PBE run on cerussite (lead carbonate), +2% equibiaxial strain in (001) finished: a = 6.408 angstrom, unit-cell edge length b = 5.342 angstrom, unit-cell parameter c = 8.387 angstrom, mass density = 6.183 g/cm^3, mean nearest-neighbour (NN) spacing = 1.556 angstrom, shortest center-to-vertex distance in the Pb coordination polyhedron = 2.570 angstrom [expt.: PbCO3 (oP20, Pnma): a = 5.19 Å (on the paper's own axes); unstrained PbCO3 (cerussite, aragonite type, Pnma): density 6.55 g/cm³ (specific gravity)]
r²SCAN run on LaScBr4Cl2 [Pm], -1.5% uniaxial strain along [001] (remark: doubtful: the cell may not be fully relaxed) finished: a = 8.231 angstrom, unit-cell edge length b = 3.815 angstrom, unit-cell parameter c = 8.614 angstrom, mass density = 3.860 g/cm^3, mean nearest-neighbour (NN) spacing = 2.800 angstrom, shortest center-to-vertex distance in the La coordination polyhedron = 2.809 angstrom
PBEsol run on Co6Pd [P-3m1], +1.5% equibiaxial strain in (0001) finished: a = 2.557 angstrom, unit-cell parameter c = 27.93 angstrom, mass density = 9.663 g/cm^3, mean nearest-neighbour (NN) spacing = 2.434 angstrom, shortest center-to-vertex distance in the Pd coordination polyhedron = 2.557 angstrom, maximum distance from Pd to its first-shell neighbors = 2.629 angstrom
PBEsol run on Pb3ZrTi2O9 [P4mm], -1% equibiaxial strain in (001) finished: a = 3.914 angstrom, unit-cell parameter c = 12.87 angstrom, mass density = 8.026 g/cm^3, mean nearest-neighbour (NN) spacing = 2.035 angstrom, shortest center-to-vertex distance in the Ti coordination polyhedron = 1.765 angstrom, maximum distance from Ti to its first-shell neighbors = 1.980 angstrom
LDA run on InAlPSb [R3m] finished: a = 4.187 angstrom, unit-cell parameter c = 20.92 angstrom, mass density = 4.620 g/cm^3, mean nearest-neighbour (NN) spacing = 2.538 angstrom, shortest center-to-vertex distance in the Al coordination polyhedron = 2.494 angstrom, maximum distance from Al to its first-shell neighbors = 2.637 angstrom
LDA run on NiMn [R-3m] finished: a = 2.400 angstrom, unit-cell parameter c = 12.04 angstrom, mass density = 9.425 g/cm^3, mean nearest-neighbour (NN) spacing = 2.400 angstrom, shortest center-to-vertex distance in the Mn coordination polyhedron = 2.400 angstrom, maximum distance from Mn to its first-shell neighbors = 2.439 angstrom
LDA run on TiNbN2 [P2/m], +1.6% equibiaxial strain in (001) finished: a = 5.345 angstrom, unit-cell edge length b = 3.053 angstrom, unit-cell parameter c = 7.269 angstrom, mass density = 7.088 g/cm^3, mean nearest-neighbour (NN) spacing = 2.120 angstrom, shortest center-to-vertex distance in the Ti coordination polyhedron = 2.089 angstrom
PBE run on Nd4NiCd [F-43m] finished: a = 13.94 angstrom [expt.: a = 13.84 Å (Guinier powder X-ray diffraction)]
LDA run on HfTa2C3 [Immm], -0.5% equibiaxial strain in (001) finished: a = 3.135 angstrom, unit-cell edge length b = 4.440 angstrom, unit-cell parameter c = 9.487 angstrom, mass density = 14.50 g/cm^3, mean nearest-neighbour (NN) spacing = 2.212 angstrom, shortest center-to-vertex distance in the Ta coordination polyhedron = 2.209 angstrom
PBE run on MnRuGa3 [P-4c2] finished: a = 5.777 angstrom, unit-cell parameter c = 9.672 angstrom
PBEsol run on Mg2CrWO8 [Amm2] finished: a = 6.353 angstrom, unit-cell edge length b = 5.650 angstrom, unit-cell parameter c = 8.471 angstrom, mass density = 4.505 g/cm^3, mean nearest-neighbour (NN) spacing = 1.764 angstrom
PBEsol run on CeMg2Si2-type BaPd2As2 finished: a = 4.328 angstrom, unit-cell parameter c = 5.650 angstrom, mass density = 7.845 g/cm^3, mean nearest-neighbour (NN) spacing = 2.719 angstrom, shortest Pd nearest-neighbor distance = 2.549 angstrom [expt.: a = 4.346, c = 5.758 Å (CeMg2Si2 type)]
PBE+U run on CsKCr2F8 [P4/nmm] finished: a = 7.735 angstrom, unit-cell parameter c = 6.456 angstrom
PBE run on GaPb3 [Fm-3m] finished: a = 7.772 angstrom, mass density = 9.781 g/cm^3, mean nearest-neighbour (NN) spacing = 3.365 angstrom
PBEsol run on TaNbO5 [Pm], [100] axis strained uniaxially by +1% finished: a = 3.879 angstrom, unit-cell edge length b = 3.850 angstrom, unit-cell parameter c = 6.752 angstrom, mass density = 6.072 g/cm^3, mean nearest-neighbour (NN) spacing = 1.921 angstrom, shortest center-to-vertex distance in the Ta coordination polyhedron = 1.926 angstrom
PBEsol run on Mg2TiSnO6 [R3] finished: a = 5.171 angstrom, unit-cell parameter c = 13.96 angstrom, mass density = 4.794 g/cm^3, mean nearest-neighbour (NN) spacing = 1.974 angstrom